V₂Fe in P3̄m1
functional: GGA-PBEsol
E_f: -0.20 eV atom⁻¹

CaWS₄ in I4₁/a
functional: SevenNet-0+D3(BJ) (machine-learned potential)
E_f: -1.06 eV atom⁻¹

Ag2InGaTe4 in I-42m
functional: r²SCAN+D3(BJ)-ATM
E_f: -0.31 eV atom⁻¹

Li2HgBr2I2 in P1
functional: HSE
E_f: -1.14 eV atom⁻¹

Mg₂Ni₃As in R3̄m
functional: rev-vdW-DF2
E_f: -0.38 eV atom⁻¹

TiIrZnAl in F4̄3m
functional: rev-vdW-DF2
remark: doubtful: it includes the strain energy of another functional's geometry
E_f: -0.63 eV atom⁻¹

CaCrO4 in I41/amd
functional: mBEEF
remark: doubtful: it includes the strain energy of another functional's geometry
E_f: -2.50 eV atom⁻¹
experiment: formation enthalpy = -2.3822 eV/atom (single crystal, 298 K)

In₂AlGa₃As₄Sb₂ in Cm
functional: LDA
E_f: -0.19 eV atom⁻¹

NbVN₂ in Imm2
functional: OFR2
remark: doubtful: it includes the strain energy of another functional's geometry
E_f: -1.38 eV atom⁻¹

GaIn₆N₂As₅ in R3m
functional: r²SCAN+SOC
remark: doubtful: it includes the strain energy of another functional's geometry
E_f: -0.15 eV atom⁻¹

Al₂GaN₂As in P3m1
functional: r²SCAN
E_f: -0.73 eV atom⁻¹

Ta₃Ru in P4/mmm
functional: PET-MAD-S 1.6 (machine-learned potential)
E_f: -0.24 eV atom⁻¹

YAu₃B₂ in P6/mmm
functional: HSE
remark: doubtful: it includes the strain energy of another functional's geometry
E_f: 0.19 eV atom⁻¹

orthorhombic β-LiAlO₂
functional: MACE-MPA-0 (machine-learned potential)
E_f: -2.87 eV atom⁻¹
experiment: LiAlO2 (P41212): formation enthalpy = -1190 kJ/mol (298 K, Kubaschewski's thermochemical tables)

AgCuSn in Imm2
functional: GGA-PBEsol
E_f: 0.07 eV atom⁻¹

RhAsSe in P2₁3
functional: LDA
remark: doubtful: it includes the strain energy of another functional's geometry
E_f: -0.62 eV atom⁻¹